DFT results

When CoGa2 (space group Fddd) is calculated with DFT-PBEsol (remark: doubtful: two programs disagree under PBEsol), the density of states within about 0.4 eV of the Fermi energy is 0.712 states/eV per atom. We ran DFT-HSE06 on BaF2 (space group P63/mmc) (at 4 GPa) and found that its calculated minimum direct energy gap is 8.095 eV, its harmonic average of the effective mass of holes over crystal directions is 2.161 m_0 and its median photon energy of the optical transitions is 15.40 eV. Experimentally, BaF2 (Fm-3m) at ambient pressure has a smallest direct gap of 11.0 eV (far-UV reflectance). When F6PbV (space group R-3m) is calculated with DFT-r2SCAN, the atomic volume is 13.0 Å³/atom. We ran SevenNet-0 (machine-learned potential) on Au4Ca5Ga (space group P4/mmm) and found that its atomic volume is 24.5 Å³/atom.